Simulation summary

EuFe4Sb12 (space group Im-3)
functional: DFT-r2SCAN
average Bader volume per Eu atom: 20.4 Å^3
average Bader volume per Fe atom: 13.5 Å^3
average Bader volume per Sb atom: 26.2 Å^3

NdPdCd$_2$ (space group No. 63)
functional: DFT-r2SCAN
remark: metallic, and in good metals electrons carry most of the heat
K/μ: 2.62
longitudinal speed of sound: 3.71 km/s
v$_t$: 1.86 km/s
mean sound velocity v$_m$: 2.09 km/s
Θ$_D$: 220 K
κ$_L$,min: 0.52 W/m·K

Ag$_2$P$_2$O$_7$ (space group No. 12)
functional: DFT-r2SCAN
bulk elastic modulus: 86 GPa

Hg$_2$Sb$_3$I (space group No. 15)
functional: r2SCAN+rVV10
average Bader charge of Hg: 0.03 e
average Bader charge of Sb: 0.15 e
average Bader charge of I: -0.52 e

Cs$_2$Pb$_2$PaS$_6$ (space group No. 12)
functional: r2SCAN+rVV10
Pb 6s contribution to N(E$_F$) in states per eV per Pb atom: 0.53
Pb 6p contribution to N(E$_F$) in states per eV per Pb atom: 0.024
Pa 6d contribution to N(E$_F$) in states per eV per Pa atom: 0.21
Pa 5f contribution to N(E$_F$) in states per eV per Pa atom: 0.63
S 3p contribution to N(E$_F$) in states per eV per S atom: 0.54

Eu$_2$B$_5$O$_9$Cl (space group No. 34)
functional: DFT-r2SCAN
E$_{hull}$: 0.0 meV atom⁻¹
cohesive energy: 6.49 eV/atom
density: 4.27 g/cm3
experiment: density 4.3 g/cm³ (single crystal, measured density)

CdGaSbO$_5$ (space group No. 15)
functional: DFT-r2SCAN
ΔH$_f$: -1.7 eV/atom

monoclinic ilvaite CaFe$_3$Si$_2$O$_8$(OH)
functional: r2SCAN+U
average volume per atom: 11 Å³ per atom
experiment: volume 10.42 Å³/atom (138 K, diffraction)

Sr$_2$Au$_3$Ge (space group No. 25)
functional: DFT-r2SCAN
germanium electric field gradient (V$_{zz}$): 9.75 ×10²¹ V/m²
EFG asymmetry (Ge): 0.34
Ge NQCC (absolute value): 46.2 MHz
maximum germanium nuclear quadrupole resonance (NQR) frequency: 7.63 MHz

rocksalt-derived Mg$_2$NbN$_3$ (space group No. 12)
functional: DFT-r2SCAN
minimum Nb–N interatomic distance: 2.09 Å
minimum Mg–N interatomic distance: 2.16 Å

LaScAg2Sn2 (space group P3m1)
functional: DFT-r2SCAN
density of electronic states at ε$_F$: 0.18 per eV per atom

V3O3(PO4) (space group R3m)
functional: r2SCAN+U shifted to the HSE06 gap
ordinary index n$_o$ at 589 nm (E ⊥ c): 2.11
n$_c$(589 nm): 2.04

Cs$_2$Ho$_2$HfS$_6$ (space group No. 12)
functional: r2SCAN+rVV10
average volume per atom: 29 Å³ per atom

CaPt$_2$Ge$_2$ (space group No. 129)
functional: DFT-r2SCAN
colour parameter L*: 83
CIELAB a* (+ red, − green): -2
color parameter b*: 16
chroma C*: 16

CaAgAu$_4$In$_2$ (space group No. 166)
functional: DFT-r2SCAN
minimum Ag–Au interatomic distance: 2.82 Å
minimum Au–In interatomic distance: 2.83 Å
minimum Ca–Au interatomic distance: 3.09 Å

Ge7Si9 (space group P1)
functional: DFT-r2SCAN
C$_{24}$: 0.0 GPa
C$_{25}$: 0.0 GPa
C$_{26}$: 0.0 GPa
C$_{34}$: 0.1 GPa
C$_{35}$: 0.0 GPa
C$_{36}$: 0.0 GPa